First-principles data

formula, space group, method, remark, formation enthalpy [eV per atom], measured
Sc4Y3LaO12, Pm, LDA, doubtful: it includes the strain energy of another functional's geometry, -3.91, -
β-iron monoboride, -, PW91, doubtful: it includes the strain energy of another functional's geometry, -0.35, "formation enthalpy = -71.1 kJ/mol, or -0.368 eV/atom (298 K)"
HfSnTe3S, Pm, PBE+D3(BJ), -, -0.61, -
β-InSe, P63/mmc, PBE+D4+SOC, doubtful: it includes the strain energy of another functional's geometry, -0.47, "InSe (phase not stated): formation enthalpy = -28.2 kcal/mol (298 K, combustion calorimetry)"
ordered Ba0.5Sr0.5HfO3, Cmmm, PBEsol, doubtful: it includes the strain energy of another functional's geometry, -3.43, -
Ge2SbAsTe5, P3m1, rev-vdW-DF2, -, -0.08, -
In2Li3, R-3m, PBE, -, -0.31, "formation enthalpy = -130.5 kJ/mol (298 K, solution calorimetry in liquid tin)"
Hf2Ni8AsP3, Amm2, PBEsol, -, -0.79, -